Calculations on Hf3V4N7 in C2/m, no. 12 with r2SCAN+SOC yield a D(E) averaged from about 0.4 eV below to about 0.4 eV above EF of 0.289 states/eV per atom.

Calculations on Cd4MgHgBe2Te8 in Imm2, no. 44 (under +1.2% shear between [001] and [010]) with DFT (PBEsol) yield a harmonic average of the effective mass of holes over crystal directions of 0.200 mₑ, a strain energy Es of 0.321 meV/atom and a stress in shear of 0.278 GPa.

Calculations on Ti in Fm-3m, no. 225 with GFN1-xTB (tight binding) yield a bulk modulus B of 153 GPa. Experimentally, Ti (P63/mmc) has a bulk modulus of 105.1 GPa (isothermal).

Calculations on BaTi2O5 in Pnma, no. 62 (uniaxial strain ∥ [010]: -0.8%) with HSE06 hybrid DFT yield a theoretical smallest direct gap of 4.717 eV.

With r2SCAN meta-GGA, we obtain for Ba3Ge4 in Immm, no. 71 (pressure: 3 GPa) an atomic volume of 29 A^3/atom. In experiments on Ba3Ge4 (Cmmm) at ambient pressure, the volume is 31.12 Å³/atom (diffraction).

Calculations on TaWCo3Ni3 in Amm2, no. 38 with r2SCAN meta-GGA yield a ρ_calc of 12.88 g/cm³, a mean nearest-neighbour (NN) spacing of 2.475 Å, a lattice constant a of 4.121 Å, a unit-cell parameter b of 5.109 Å, a cell length c of 8.786 Å and an average W-site bond length (12 nearest neighbors) of 2.548 Å.

Calculations on ScHI2 in R3m, no. 160 with r2SCAN+D3(BJ) yield a conduction-band effective mass of 1.07 mₑ.

With mBEEF, we obtain for HgZn3Se3Te in R3m, no. 160 a harmonic average of the effective mass of holes over crystal directions of 0.206 mₑ.

Calculations on C7H5Br2NO2 in P-1 with r2SCAN+D3(BJ)-ATM yield a theoretical bandgap of 2.9 eV.

With r2SCAN meta-GGA, we obtain for VMoGe3As in Cm a D(E) averaged from about 0.4 eV below to about 0.4 eV above EF of 0.335 states/eV per atom.

With mBEEF, we obtain for Cr3RuAl4 in P4/mmm, no. 123 an atomic volume of 14 A^3/atom.

With BEEF-vdW, we obtain for Mg2ScSbO6 in R3, no. 146 a theoretical smallest direct gap of 3.722 eV.

Calculations on HgMg5Se4Te2 in P3m1, no. 156 with EV93 (remark: doubtful) yield a direction-averaged optical dielectric constant of 5.428 and a directionally averaged long-wavelength refractive index of 2.330.

With AM05, we obtain for Hf4Ru3Zn in P4/mmm, no. 123 (pressure: 2 GPa) a D(E) averaged from about 0.2 eV below to about 0.2 eV above EF of 0.270 states/eV per atom.

With SevenNet-l3i5 (machine-learned potential), we obtain for CoIr2Al4 in C2/m a ΔHf of -0.5 eV atom⁻¹.

With DFT-LDA, we obtain for AuSnSb in P3m1, no. 156 a D(E) averaged from about 0.2 eV below to about 0.2 eV above EF of 0.458 states/eV per atom and a mean magnitude of the group velocity on the Fermi surface of 10.79 10⁵ m/s.

Calculations on AmP in R-3m, no. 166 with SCAN+rVV10 (remark: not the ground state) yield a net magnetic moment μ of 0.0 μ_B/atom.

Calculations on CrTi2HfN4 in R3m (at 6 GPa) with DFT (PBEsol) yield a D(E) averaged from about 0.2 eV below to about 0.2 eV above EF of 0.322 states/eV per atom, a spin polarization near the Fermi level of -22.24 % and a largest single-site spin moment (m_max) of 2.057 μB.

With GFN1-xTB (tight binding), we obtain for Ga7PAs6 in R3m, no. 160 an atomic volume of 24 A^3/atom.

With HSE06 hybrid DFT, we obtain for Hf3GeN2 in P63/mmc a theoretical bandgap of 0.0 eV.

With SevenNet-l3i5 (machine-learned potential), we obtain for Fe3Co3Mn2 in Fmmm a ΔHf of 0.0 eV atom⁻¹.

With DFT (PBEsol), we obtain for LaCdPS in R-3m, no. 166 a conduction-band effective mass of 0.18 mₑ.

Calculations on AgInSe2 in Fd-3m, no. 227 with r2SCAN meta-GGA yield a ΔHf of -0.5 eV atom⁻¹. When AgInSe2 (I-42d) is measured, the formation enthalpy is -241.8 kJ/mol.

Calculations on KNaTa2O6 in Amm2 with HSE06@PBE yield a theoretical bandgap of 4.0 eV.

Calculations on Sc5PTe4 in Immm, no. 71 with r2SCAN+D3(BJ) yield a D(E) averaged from about 0.2 eV below to about 0.2 eV above EF of 0.689 states/eV per atom.

Calculations on MnFe2Sn3 in Cmmm, no. 65 with PET-OMat-S (machine-learned potential) yield a bulk modulus B of 78 GPa.

Calculations on CuNiS2 in P63/mmc, no. 194 with r2SCAN meta-GGA yield a D(E) averaged from about 0.2 eV below to about 0.2 eV above EF of 0.622 states/eV per atom.

Calculations on B11 TiAu in P4/nmm, no. 129 (+2% (001) biaxial strain) with DFT (PBEsol) yield an atomic volume of 17 A^3/atom. Experimentally, unstrained TiAu (Pm-3m) has a volume of 17.23 Å³/atom (diffraction).

With HSE06 hybrid DFT, we obtain for Nb3CrAl2Ge2 in P3m1, no. 156 (remark: not the ground state) a net magnetic moment μ of 0.5 μ_B/atom.

With DFT (PBEsol), we obtain for SnGe3S4 in Pmmm a frequency of the lowest Γ-point optical mode (negative values denote imaginary frequencies) of -115.8 cm-1.

Calculations on Ti3MoCN in Amm2, no. 38 with MACE-MPA-0 (machine-learned potential) yield a ΔHf of -0.9 eV atom⁻¹.

With HSE06@PBE, we obtain for Al8PAs3Sb4 in C2 (-1.5% uniaxial strain along [010]) a theoretical bandgap of 1.7 eV.